formula, symmetry, system, experiment, theory, remark, result
NaFeO6Br, P312, -, -, PBEsol, -, mean atomic volume 11.8 A^3/atom
AlInPSb, #160, -, -, PBEsol, -, min. optical phonon freq. at Γ (imag. as negative) 49.71 1/cm
Nb3TiRh2, P4mm, -, -, r²SCAN, without LO-TO splitting, top zone-centre optical mode 288 1/cm
ZrYB4, #191, -, -, PBEsol, -, formation enthalpy -0.87 eV atom⁻¹
NaLaOTe, #129, -, -, PBEsol, without LO-TO splitting, top zone-centre optical mode 421 1/cm
AlCu2Ag, #119, -, -, HSE06, doubtful: it includes the strain energy of another functional's geometry, formation enthalpy -0.09 eV atom⁻¹
MgLuNS, P4/mmm, on the lattice of MgScNS, -, r²SCAN, without LO-TO splitting, top zone-centre optical mode 463 1/cm
Cs2InAs, Amm2, -, -, PBE0-1/3, -, mean atomic volume 44.1 A^3/atom
Ru2Si, #225, under 12 GPa pressure, -, HSE06, without LO-TO splitting, top zone-centre optical mode 435 1/cm
InCuNi2, #139, -, -, PBEsol+DMFT, -, highest long-lived on-site d-electron moment in the paramagnetic (PM) phase 0.053 Bohr magnetons; largest instantaneous d-shell magnetic moment 0.962 Bohr magnetons; mass enhancement m*/m 1.340
In2C3N6, #12, under uniaxial strain of +3% in the [100] direction, -, r²SCAN, -, min. optical phonon freq. at Γ (imag. as negative) -38.12 1/cm
Ba2SiF8, C2/m, -, -, HSE06+BSE, -, refractive index n at 589 nm with electron-hole interaction 1.521
Sr2BaO3, #71, -, -, PBEsol, -, electron band mass 0.59 m_0
TiZr2WN2, #38, -, -, PBEsol, -, mean atomic volume 13.8 A^3/atom
InLiNa2I4, #139, -, -, WC, without LO-TO splitting, top zone-centre optical mode 259 1/cm
vacancy-ordered double perovskite rubidium hexachlorostannate(IV), -, under uniaxial strain of -2% in the [001] direction, unstrained Rb2SnCl6 (Fm-3m): volume 28.94 Å³/atom (diffraction), MACE-MPA-0 (machine-learned potential), -, mean atomic volume 31.3 A^3/atom